ditungsten nitride (W2N) [P-31m, No. 162] by LDA -> density of states within about 0.2 eV of the Fermi level 0.537 states/eV per atom
HfZrSe2Te2 [P2/m], on the lattice of HfPtSe2Te2 by GGA-PBEsol (remark: doubtful) -> density of states within about 0.2 eV of the Fermi level 0.250 states/eV per atom
rock-salt hafnium mononitride [Fm-3m, No. 225] by r²SCAN -> density of states within about 0.2 eV of the Fermi level 0.294 states/eV per atom, mean Fermi velocity 11.20 10⁵ m/s, shear modulus (Hill average) 170.9 GPa, Young's modulus (Hill average) 429.0 GPa, elastic constant C11 630.3 GPa, elastic constant C12 122.8 GPa; vs measured: shear modulus = 202 GPa (cubic), Young's modulus = 530 GPa (fcc), C11 = 679 GPa (rock salt), C12 = 119 GPa (295 K, neutron scattering)
Ba2SbTaO6 [P4/mmm, No. 123] by revPBE -> density of states within about 0.2 eV of the Fermi level 0.114 states/eV per atom
GeSc2S2Te2 [R3m, No. 160] by rev-vdW-DF2 -> density of states within about 0.2 eV of the Fermi level 0.933 states/eV per atom
AsTe [P6_3/mmc, No. 194], NiAs-type starting geometry by GGA-PBEsol -> density of states within about 0.2 eV of the Fermi level 0.564 states/eV per atom, mean Fermi velocity 8.863 10⁵ m/s
3C-elemental silver by GGA-PBE -> density of states within about 0.2 eV of the Fermi level 0.274 states/eV per atom, mean Fermi velocity 13.95 10⁵ m/s, shear modulus (Hill average) 27.52 GPa, Young's modulus (Hill average) 74.97 GPa, elastic constant C11 110.6 GPa, elastic constant C12 80.89 GPa; vs measured: shear modulus = 30 GPa (fcc), Young's modulus = 75 GPa (annealed), C11 = 124 GPa (single crystal, 300 K), C12 = 90 GPa (fcc, single crystal)
Mn-Fe-Pt-Ni compound MnFePtNi [Pmmm, No. 47], (010) biaxial strain, ε = +3% by GGA-PBE (remark: not the ground state) -> density of states within about 0.2 eV of the Fermi level 1.223 states/eV per atom, mean Fermi velocity 2.844 10⁵ m/s, spin polarisation near the Fermi level 28.88 %, largest spin moment on one atom 2.776 μB
K2NF [P-6m2], at 5 GPa by WC -> density of states within about 0.2 eV of the Fermi level 0.648 states/eV per atom
SrPd2As2 [I4/mmm] by GGA-PBEsol -> density of states within about 0.2 eV of the Fermi level 0.381 states/eV per atom
BaCuGaP2 (barium copper gallium phosphide) [I-4m2, No. 119], ε_[100] = -0.5%, uniaxial by GGA-PBE (remark: doubtful) -> density of states within about 0.2 eV of the Fermi level 0.101 states/eV per atom
L10 PtMn, at 10 GPa, relaxed from the Cmmm structure by LAK -> density of states within about 0.2 eV of the Fermi level 0.250 states/eV per atom, spin polarisation near the Fermi level 2.52 %, largest spin moment on one atom 3.988 μB; vs measured: PtMn (P4/mmm) at ambient pressure: ordered moment = 4.3 μB (for Mn, atomically ordered)